Task: estimate the PBE result for BaSrTi2O6 [P4/mmm] (+0.75% uniaxial strain along [001]).
Answer: strain energy per atom 0.472 meV per atom and uniaxial stress (tension positive) 1.751 GPa

Task: estimate the MACE-MPA-0 (machine-learned potential) result for LuSi2NbO8 [I-4m2] (remark: without LO-TO splitting).
Answer: ω_max(Γ) 1000 cm-1

Task: estimate the PBEsol result for FeB [Cmcm].
Answer: magnetic moment 0.66 Bohr magnetons per atom
In the lab, FeB (FeB type, Pnma) shows a saturation moment per atom of 0.56 μB (bulk magnetic measurements).

Task: estimate the PBE+D3(BJ) result for In2Zn3S6 [P3m1].
Answer: cell volume per atom 21.3 Å³ per atom
In the lab, In2Zn3S6 (P3m1) shows a volume of 22.29 Å³/atom (diffraction).

Task: estimate the HSE06 result for Ge2ScGaTe5 [P3m1].
Answer: theoretical E_gap 0.00 eV

Task: estimate the PBEsol result for Ni4Pt4Ge3Si5 [Pm] (uniaxially strained by +2.4% along [010]).
Answer: cell volume per atom 13.9 Å³ per atom

Q: What does r2SCAN give for SbFeO2F2 [C2/c] ((100)-plane biaxial strain: +1%)?
A: The cell volume per atom is 13.3 Å³ per atom.
Measurements on unstrained SbFeO2F2 (C2/c) find a volume of 13.15 Å³/atom (293 K, diffraction).

Task: estimate the PBE+D3(BJ) result for MoNbTa2Se8 [Imm2] ((010)-plane biaxial strain: +1.2%) (remark: doubtful).
Answer: DOS near EF (about ±0.4 eV) 0.583 states/eV per atom